First-principles data

According to TASK, Al2In3P2Sb3 (space group R3m) has a CBM effective mass of 0.17 m₀.
At the r2SCAN level, MgCs2BrClI2 (space group Immm) shows an atomic volume of 39.1 Å3/atom.
According to LDA, CdZr2 (space group I4/mmm) has a lowest zone-centre optic mode frequency (negative when imaginary) of 101.4 cm^-1.
According to r2SCAN, CoPd3 (space group P4/mmm) (-2% biaxial strain in the (001) plane) has a lowest zone-centre optic mode frequency (negative when imaginary) of 96.73 cm^-1.
According to PBEsol, CdHgZn5S7 (space group R3m) (remark: doubtful) has an ε_∞ (isotropic average) of 6.746 and an isotropically averaged refractive index n(λ → ∞) of 2.597.
According to TPSS, ScBr2I (space group P63/mmc) (remark: doubtful: it includes the strain energy of another functional's geometry) has a ΔE_f of -1.24 eV/atom.
At the PBEsol level, GaSrB2O6 (space group R-3) (remark: without LO-TO splitting) shows a highest phonon wavenumber at q = 0 (without LO–TO splitting) of 1223 cm^-1.
According to PBEsol, CaCO3 (space group Ama2) has an atomic volume of 12.2 Å3/atom. In experiments on CaCO3 (Ama2), the volume is 12.22 Å³/atom (diffraction).
According to rVV10, WTi3SSe7 (space group Pm) has a ΔE_f of -0.85 eV/atom.
At the GFN1-xTB (tight binding) level, Al4NP2As (space group Pmm2) (remark: without LO-TO splitting) shows a highest phonon wavenumber at q = 0 (without LO–TO splitting) of 436 cm^-1.
According to MACE-MPA-0+D3(BJ) (machine-learned potential), CN (space group Pnnm) has an atomic volume of 6.2 Å3/atom.
At the r2SCAN level, RuSrSi3 (space group I4mm) shows a resistivity ρ at 300 K of 31.3 uOhm cm.
According to r2SCAN, Y2C (space group Cmcm) has a mass per unit volume of 4.454 g/cm³, an average nearest-neighbour interatomic distance of 2.438 Å, a lattice parameter a of 3.571 Å, a unit cell dimension b of 15.50 Å, a c lattice constant of 5.113 Å and a shortest Y–X distance (X any atom) of 2.410 Å.
According to r2SCAN, Al2ScN3 (space group I-4m2) (at 5 GPa) has a lattice parameter a of 3.174 Å, a c lattice constant of 13.59 Å, a mass per unit volume of 3.420 g/cm³, an average nearest-neighbour interatomic distance of 1.925 Å, a shortest Sc nearest-neighbour distance of 2.059 Å and a longest Sc bond length in the first coordination shell of 2.059 Å.
According to r2SCAN, BaScMg2In2 (space group P-3m1) has a ρ_ph(300 K) in the ab plane of 41.44 uOhm cm, a phonon-limited electrical resistivity ρ_c at room temperature of 124.9 uOhm cm, a λ_ep of 0.454 and a conduction-electron mean free path at room temperature of 4.792 nm.
According to HSE06, AgMoFr2Cl6 (space group Fm-3m) (using the Fr2MoAgBr6 cell parameters) has a calculated VBM–CBM gap of 2.34 eV.
According to PBEsol, SbGa2Al3As6 (space group P3m1) (remark: without LO-TO splitting) has a highest phonon wavenumber at q = 0 (without LO–TO splitting) of 355 cm^-1.
According to PET-MAD-S 1.6 (machine-learned potential), Au4Fr4Se3S (space group Imm2) (at 1.5 GPa) has an atomic volume of 34.7 Å3/atom.
According to r2SCAN+D3(BJ), Be2SeTe (space group I-42d) has a total (electronic + ionic) dielectric constant of 7.9.
At the GFN1-xTB (tight binding) level, B8 AlP (at 8 GPa) (remark: without LO-TO splitting) shows a highest phonon wavenumber at q = 0 (without LO–TO splitting) of 306 cm^-1.
According to PBEsol0, V2Sr2O7 (space group C2/m) has a calculated lowest direct bandgap of 5.828 eV. Experimentally, V2Sr2O7 (P-1) has a band gap of 2.97 eV (powder, UV-visible absorption edge).
According to optB86b-vdW, Nb2W2GeSi7 (space group P4mm) has a calculated VBM–CBM gap of 0.00 eV.
According to PBEsol, SnMg4Ge3N8 (space group P1) has an ε_∞ (isotropic average) of 5.312 and an isotropically averaged refractive index n(λ → ∞) of 2.305.
According to PBEsol, Sc2SiGe (space group Amm2) has a polycrystalline transverse sound velocity of 3.961 km s⁻¹ and a Debye temperature derived from elastic moduli of 497.5 K.
At the r2SCAN+D3(BJ) level, ZrS3 (space group P21/m) (+1% uniaxial strain parallel to [100]) (remark: without LO-TO splitting) shows a highest phonon wavenumber at q = 0 (without LO–TO splitting) of 541 cm^-1. As measured, unstrained ZrS3 (ZrSe3 type, P21/m) has a highest zone-centre phonon of 530 cm⁻¹ (Ag mode, S-S pair stretch, Raman).
According to PBEsol, IrSb2 (space group Fm-3m) (remark: without LO-TO splitting) has a highest phonon wavenumber at q = 0 (without LO–TO splitting) of 160 cm^-1.
According to PET-OMat-S (machine-learned potential), GaIn2Rh2Ru (space group I4/mmm) has a ΔE_f of -0.32 eV/atom.
According to LDA, Ga2In2PAs3 (space group R3m) has a ΔE_f of -0.24 eV/atom.
According to v2-sregTM, Zn2Sr3Ba (space group P4mm) (+1% uniaxial strain parallel to [001]) has a calculated VBM–CBM gap of 0.00 eV.
According to optB88-vdW, GaCuSe2 (space group P3m1) has a density of states N(E) averaged over approximately E_F ± 0.2 eV of 0.195 states/eV per atom.
At the PET-OMat-S (machine-learned potential) level, Cr2TiMo3V6 (space group Immm) shows a bulk modulus K of 195 GPa.
According to AM05, ZnCuMo (space group P4mm) has a ΔE_f of 0.11 eV/atom.